Computed values

* MgZn2S3 in P3m1, neutral Mg vacancy (site 1 of 2), 36-atom cell: GGA-PBE (remark: doubtful: the moment doesn't fit the electron count, so bands are partly filled on this k-mesh) net magnetic moment of the simulation cell (spin only) 1.248 μB, maximum local spin moment 0.159 μB
* HfN2TiZr2 in Amm2, O replacing N (next to 2 Hf, 2 Ti and 2 Zr), substitution level 1/8: GGA-PBEsol lattice parameter a 3.196 Å, cell length b 7.622 Å, lattice parameter c 7.209 Å, ⟨d_NN⟩ (dopant site, 6-fold coordination) 2.203 Å, relative change in volume per atom -0.048 %
* theta-Al2O3, (100)-oriented surface, slab thickness = 5.7 Å: PBE+D3(BJ) (remark: doubtful: it includes the strain energy of another functional's geometry) surface energy 0.86 J/m²; vs measured: Al2O3 (phase not stated): mean surface energy 0.905 J/m² (polycrystal)
* Se5Ta2 in C2/m: PBE+D3(BJ) formation energy from the elements -0.59 eV atom⁻¹
* N2Na3O6P in Imm2, (010)-oriented surface, slab thickness = 5.2 Å: GGA-PBEsol surface energy 0.21 J/m²
* LiMoC2 in R-3m: r²SCAN electronic density of states near the Fermi level (within about 0.4 eV) 0.346 states/eV per atom
* α-quartz O2Si in P3121: PBE0@PBE theoretical E_gap 8.44 eV; vs measured: band gap 9.0 eV (quartz, approximate)
* Nb3VO8 in Immm: r²SCAN volume 11.5 Å^3/atom
* MgO2Zn in R3m, neutral native O interstitial, supercell of 28 atoms: PBE0@PBE theoretical largest energy gap near the Fermi level 4.286 eV, theoretical energy gap between occupied and unoccupied states 4.286 eV; vs measured: MgO2Zn (alloy, P63mc): band gap 4.5 eV (film)
* MnS in Fm-3m: GGA-PBE electronic density of states near the Fermi level (within about 0.2 eV) 0.698 states/eV per atom, mean Fermi velocity ⟨v_F⟩ 5.894 10⁵ m/s, spin polarisation near the Fermi level -27.32 %, maximum local spin moment 3.524 μB; vs measured: MnS (α, Fm-3m): ordered moment 5 μB (for Mn, low temperature, neutron diffraction)
* AlGa3La4O12 in R-3: PBE+D3 conduction-band effective mass 0.54 mₑ
* BOW4 in I-4m2: PET-OMat-S (machine-learned potential) volume 13.7 Å^3/atom
* AlGaMn2 in Pmmm, (110)-oriented surface, slab thickness = 8.7 Å: r²SCAN density of states at the Fermi level 0.460 states/eV per atom, maximum local spin moment 3.565 μB
* GeRu in Pm-3m, neutral Ge antisite on the Ru site, Ru-rich limit, 32-atom supercell: PET-OMat-S+D3(BJ) (machine-learned potential) ΔE_f 3.29 eV
* AsIn, film with its surfaces parallel to the (110) planes, thickness ≈ 13 Å: GGA-PBE ionization potential (IP) 4.85 eV
* ClFTi in P63/mmc, (11-20)-oriented surface, slab thickness = 6.1 Å: GGA-PBEsol (remark: doubtful) workfunction 3.88 eV
* HfO8Si3 in C2: HSE06@PBE theoretical largest energy gap near the Fermi level 6.888 eV, theoretical energy gap between occupied and unoccupied states 6.888 eV
* Al2GaP3 in I-4m2, (100)-oriented surface, slab thickness = 5.8 Å: r²SCAN ionization potential (IP) 5.80 eV
* MoSeTe in Pmn21, sheet, 1 layer: PBE+D3(BJ) mean distance to the closest neighbouring atom 2.606 Å, thickness excluding van der Waals radii 3.936 Å, lattice parameter a 3.321 Å, cell length b 6.124 Å
* hcp Zr: RPBE volume 24.0 Å^3/atom; vs measured: volume 23.28 Å³/atom (diffraction)
* hcp Hf in P63/mmc, (10-10)-oriented surface, slab thickness = 8.2 Å: GGA-PBEsol surface energy 2.02 J/m²
* HfO4Ti in P21, (001)-oriented surface, slab thickness = 15.1 Å: GGA-PBEsol theoretical E_gap 2.62 eV; vs measured: HfO4Ti (orthorhombic, Pbcn): optical gap 3.42 eV (film, annealed, indirect allowed transition, XPS Hf:Ti 0.38:0.62, optical absorption)
* CSi in I-4m2, Sb replacing Si, +0.5% (001) epitaxial strain, dopant fraction 1/16: GGA-PBE (remark: doubtful) ΔE_sub 3.97 eV
* GeSiW in I4mm, Ga replacing Ge, substitution level 1/9: r²SCAN electronic density of states near the Fermi level (within about 0.4 eV) 0.202 states/eV per atom